{"compound": "L12-ordered Au3Cu", "experiment": "volume 15.58 Å³/atom (diffraction)", "method": "DFT (r2SCAN)", "volume [Å³/atom]": 16.1}
{"compound": "TiGe", "space_group": "F-43m", "method": "DFT-PBEsol", "volume [Å³/atom]": 23.9}
{"compound": "HfZr2Se6", "space_group": "Immm", "method": "MACE-MPA-0 (machine-learned potential)", "volume [Å³/atom]": 23.2}
{"compound": "LiCuBr2", "space_group": "P4/mmm", "method": "DFT-PBE", "volume [Å³/atom]": 20.2}
{"compound": "NbAl5", "space_group": "P6322", "system": "+1.6% axial strain in the [0001] direction", "method": "optB88-vdW", "volume [Å³/atom]": 16.8}
{"compound": "BaPdZnAs2", "space_group": "C2/m", "system": "+0.8% biaxial strain parallel to (001)", "method": "PET-OMAD-S (machine-learned potential)", "volume [Å³/atom]": 21.8}
{"compound": "MgNbSc2", "space_group": "Pmm2", "system": "P = 8 GPa", "method": "PET-OMat-S (machine-learned potential)", "volume [Å³/atom]": 19.6}
{"compound": "Fe3Co2", "space_group": "I4/mmm", "method": "PET-OMat-S (machine-learned potential)", "volume [Å³/atom]": 11.5}
{"compound": "NaLiTaNbO6", "space_group": "R3", "system": "+2% biaxial strain parallel to (10-10)", "method": "DFT-PBE", "volume [Å³/atom]": 12.0}
{"compound": "YSc3Al2N6", "space_group": "C2", "system": "-1% biaxial strain parallel to (001)", "method": "DFT-PBE", "volume [Å³/atom]": 11.0}
{"compound": "GaBP2", "space_group": "P3m1", "system": "-1.6% biaxial strain parallel to (0001)", "method": "PET-OMat-S (machine-learned potential)", "volume [Å³/atom]": 15.6}
{"compound": "Ru7Co", "space_group": "Pmmm", "system": "+2.4% biaxial strain parallel to (001)", "method": "DFT-PBE", "volume [Å³/atom]": 13.9}
{"compound": "Ge2SeTe", "space_group": "R-3m", "method": "vdW-DF-cx", "volume [Å³/atom]": 24.7}
{"compound": "Sr2NiOsO6", "space_group": "P4/mmm", "method": "DFT-PBE", "volume [Å³/atom]": 12.3}
{"compound": "21R-SiC", "space_group": "R3m", "system": "-0.75% axial strain in the [0001] direction", "experiment": "unstrained SiC (P3m1): volume 10.34 Å³/atom (diffraction)", "method": "SevenNet-0 (machine-learned potential)", "volume [Å³/atom]": 10.4}
{"compound": "GeSiC2", "space_group": "P3m1", "method": "MACE-MPA-0 (machine-learned potential)", "volume [Å³/atom]": 11.5}
{"compound": "Rh5Ga2As", "space_group": "Pbam", "system": "+1% biaxial strain in the (100) plane", "method": "DFT-PBEsol", "volume [Å³/atom]": 13.8}
{"compound": "wurtzite ZnSe", "experiment": "volume 22.39 Å³/atom (diffraction)", "method": "Stillinger-Weber (force field)", "volume [Å³/atom]": 22.8}
{"compound": "wurtzite InN", "space_group": "P63mc", "system": "-0.75% biaxial strain in the (11-20) plane", "experiment": "unstrained InN (P63mc): volume 15.39 Å³/atom (diffraction)", "method": "DFT-PBEsol", "volume [Å³/atom]": 15.4}
{"compound": "NaTlCl3", "space_group": "Fm-3m", "method": "rSCAN", "volume [Å³/atom]": 33.7}
{"compound": "In2O3", "space_group": "Pbcn", "system": "-0.5% biaxial strain parallel to (100)", "experiment": "unstrained In2O3 (R-3c): volume 12.61 Å³/atom (diffraction)", "method": "DFT-PBE", "volume [Å³/atom]": 12.8}
{"compound": "pyrite-type CdS2", "space_group": "Pa-3", "system": "+1% axial strain in the [111] direction", "method": "DFT-PBEsol", "volume [Å³/atom]": 20.8}
{"compound": "La2RuCuSb4", "space_group": "P-4m2", "system": "-0.5% biaxial strain parallel to (100)", "method": "MACE-MPA-0 (machine-learned potential)", "volume [Å³/atom]": 25.3}
{"compound": "β′-AgCd", "experiment": "volume 18.46 Å³/atom (diffraction)", "method": "PET-OMAD-S (machine-learned potential)", "volume [Å³/atom]": 18.1}
{"compound": "ZrO2", "space_group": "Pnma", "experiment": "ZrO2 (P21/c): volume 11.73 Å³/atom (298 K, diffraction)", "method": "DFT-PBE", "volume [Å³/atom]": 14.8}
{"compound": "BaTiO3", "space_group": "Amm2", "system": "+1.5% axial strain in the [001] direction", "experiment": "unstrained BaTiO3 (Amm2): volume 12.87 Å³/atom (diffraction)", "method": "rigid-ion Morse (force field)", "remark": "doubtful", "volume [Å³/atom]": 12.9}
{"compound": "Ti2NbCo9", "space_group": "Cmmm", "method": "DFT (r2SCAN)", "volume [Å³/atom]": 11.3}
{"compound": "SiGe", "space_group": "R-3m", "method": "Tersoff (force field)", "volume [Å³/atom]": 21.3}
{"compound": "tetragonal PbTiO3", "space_group": "P4mm", "system": "+1.2% uniaxial strain along [100]", "experiment": "unstrained PbTiO3 (P4mm): volume 12.68 Å³/atom (298 K, diffraction)", "method": "DFT-PBEsol", "volume [Å³/atom]": 12.6}
{"compound": "MgAuZn2", "space_group": "Fm-3m", "method": "PET-OMat-S (machine-learned potential)", "volume [Å³/atom]": 16.3}
{"compound": "CuBiNF", "space_group": "P3m1", "method": "rev-vdW-DF2", "volume [Å³/atom]": 17.0}
{"compound": "CaMgFeH6", "space_group": "F-43m", "system": "+1.5% biaxial strain parallel to (110)", "method": "SevenNet-0 (machine-learned potential)", "volume [Å³/atom]": 8.6}